Formula & Symmetry & Functional & Remark & Total (electronic + ionic) dielectric constant & measured \\
\hline
scheelite-type CaMoO4 & I41/a & r2SCAN+D3 & - & 10.8 & static permittivity = 10.79 \\
orthorhombic cupric sulfate & No. 62 & DFT-PBE & - & 11.9 & static permittivity = 10.3 (298 K, at 60 MHz) \\
rock-salt lithium bromide & No. 225 & revPBE & - & 24.5 & static permittivity = 13.54 (NaCl structure, 350 K) \\
alpha-germanium(II) sulfide & - & DFT-r2SCAN & - & 15.1 & static permittivity = 25.1 (along c) \\
cubic boron monoarsenide & - & r2SCANh & - & 9.0 & - \\
trigonal Sr$_5$Nb$_4$O$_{15}$ & No. 165 & r2SCAN+rVV10 & - & 52.8 & static permittivity = 40 (polycrystal, 93% dense, microwave resonator) \\
rhombohedral BiSbTeSe$_2$ & No. 160 & BLYP & it relaxed far from the starting structure & 84.8 & BiSbTeSe2 (alloy, R-3m): static permittivity = 200 (in the basal plane, Drude-Lorentz fit of far-infrared reflectivity) \\
spinel disodium molybdate & - & DFT-PBE & - & 6.8 & static permittivity = 4.1 (α, ceramic, at 13.394 GHz, sintered at 660 °C) \\